| compound | symmetry | functional | bulk modulus B [GPa] | expt. |
|---|---|---|---|---|
| B2 CoAl | Pm-3m | PBE | 180 | bulk modulus = 162 GPa |
| La₂PtZn | P4/mmm | PET-OMat-S (machine-learned potential) | 58 | - |